Computed values

Calculations on a sheet of ZrTe2 (+3% biaxial strain in its plane) with DFT (r2SCAN) (remark: doubtful: the gap is so narrow that the bands may be crossed or inverted) yield a computed smallest direct gap of 0.617 eV.
Calculations on GeO$_8$SiZr$_2$ [I$\bar{4}$, No. 82] (+2.4% uniaxial strain along [110]) with HSE06@PBE yield a computed smallest direct gap of 6.031 eV.
Calculations on LuO$_3$Y [P3m1, No. 156] (on the lattice of LaYO3) with DFT-PBE yield a computed smallest direct gap of 3.512 eV.
Measurements on LaGaO3 (orthorhombic perovskite, Pnma) find a band gap of 4.4 eV. Calculations on LaGaO3 [Pm-3m] with hybrid DFT (HSE06) yield a computed smallest direct gap of 4.973 eV.
With GW (G0W0 from PBE), we obtain for Au$_3$CsSe$_2$ [P$\bar{3}$m1, No. 164] (-1.5% biaxial strain in the (10-10) plane) a computed smallest direct gap of 2.191 eV.
With DFT-PBEsol, we obtain for F$_3$LiNb [R$\bar{3}$, No. 148] (remark: doubtful: the gap is so narrow that the bands may be crossed or inverted) a computed smallest direct gap of 0.145 eV.
Calculations on Cu$_2$GaO$_4$Sc [P$\bar{3}$m1, No. 164] with WC yield a computed smallest direct gap of 1.529 eV.
Calculations on GeSiO4 [Cmmm] (+1.5% biaxial strain in the (001) plane, other dimensions held) with mBJ yield a computed smallest direct gap of 3.982 eV.
With PBE0@PBE, we obtain for Ca$_2$O$_6$SnZr [P4/mmm, No. 123] a computed smallest direct gap of 5.310 eV.
Calculations on C$_2$SiTi [P6$_3$mc, No. 186] with DFT-PBEsol yield a computed smallest direct gap of 1.166 eV.
Calculations on Ca$_3$Cl$_3$P perovskite (+2.4% shear strain between [110] and [001]) with HSE06@PBE yield a computed smallest direct gap of 2.792 eV.
Calculations on AlCu$_2$InO$_4$ [P$\bar{3}$m1, No. 164] (+1.2% uniaxial strain along [1-100]) with DFT-PBE yield a computed smallest direct gap of 1.209 eV.
Calculations on AlB2P2Sb [P3m1] with DFT-PBE yield a computed smallest direct gap of 0.472 eV.
Calculations on CdS$_4$Sn$_3$ [C2/m, No. 12] with DFT (LDA) yield a computed smallest direct gap of 0.583 eV.
Calculations on Al$_2$CaHfO$_6$ [R32, No. 155] with HSE06@PBE yield a computed smallest direct gap of 5.787 eV.
Calculations on B$_7$InN$_8$ [Amm2, No. 38] (at 2 GPa) with PBE0@PBE yield a computed smallest direct gap of 3.154 eV.
Calculations on a two-dimensional structure of PbSeO$_3$ (lead selenite) (-0.75% biaxial strain in its plane) with DFT-PBEsol yield a computed smallest direct gap of 3.886 eV.
With DFT (LDA), we obtain for Pb3ZrTi2O9 [P4mm] a computed smallest direct gap of 1.970 eV.
With hybrid DFT (HSE06), we obtain for MgO$_6$Si$_2$Zn [R3, No. 146] a computed smallest direct gap of 6.803 eV.
Calculations on Al$_2$MgS$_2$Se$_2$ [I4$_1$md, No. 109] (+2.4% biaxial strain in the (001) plane) with DFT-PBE yield a computed smallest direct gap of 1.674 eV.
Calculations on tetragonal PbTiO3 [P4mm] with r2SCAN0 yield a computed smallest direct gap of 4.915 eV.
Calculations on ordered WS$_{0.5}$Te$_{1.5}$ [P3m1, No. 156] with HSE06@PBE yield a computed smallest direct gap of 1.101 eV.
With hybrid DFT (HSE06), we obtain for MgZn4S4Se [R3m] a computed smallest direct gap of 2.862 eV.
With HSE06+D3(BJ), we obtain for C$_7$GeSi$_6$ [R3m, No. 160] (-0.5% uniaxial strain along [11-20]) a computed smallest direct gap of 4.084 eV.
With HSE06@PBE, we obtain for Li2TaNbO6 [R3] (+0.5% biaxial strain in the (11-20) plane) a computed smallest direct gap of 5.441 eV.
Calculations on HfSiO$_4$ (hafnium orthosilicate) [Cmmm, No. 65] (at 1.5 GPa) with DFT-PBEsol yield a computed smallest direct gap of 1.803 eV.
With DFT (r2SCAN), we obtain for HfS$_8$Sn$_3$ [R$\bar{3}$m, No. 166] a computed smallest direct gap of 1.156 eV.
With HSE06@PBE, we obtain for ordered Hf$_{0.75}$Zr$_{0.25}$S$_2$ [C2/m, No. 12] a computed smallest direct gap of 1.187 eV.
Calculations on ordered MgS$_{0.5}$Se$_{0.5}$ [P$\bar{4}$m2, No. 115] (+0.8% uniaxial strain along [001]) with PBE0 yield a computed smallest direct gap of 4.502 eV.
Calculations on ordered Ge$_{0.5}$Si$_{2.5}$N$_4$ [Pm, No. 6] (+1% biaxial strain in the (010) plane, other dimensions held) with HSE06@PBE yield a computed smallest direct gap of 5.584 eV.
With HSEsol, we obtain for a two-dimensional structure of BrISn (on the lattice of PbBrI) a computed smallest direct gap of 3.275 eV.
Measurements on HfO2 (monoclinic, P21/c) find a smallest direct gap of 5.61 eV (powder, 300 K, diffuse reflectance). With GW (G0W0 from LDA), we obtain for cubic hafnia [Fm$\bar{3}$m, No. 225] a computed smallest direct gap of 5.713 eV.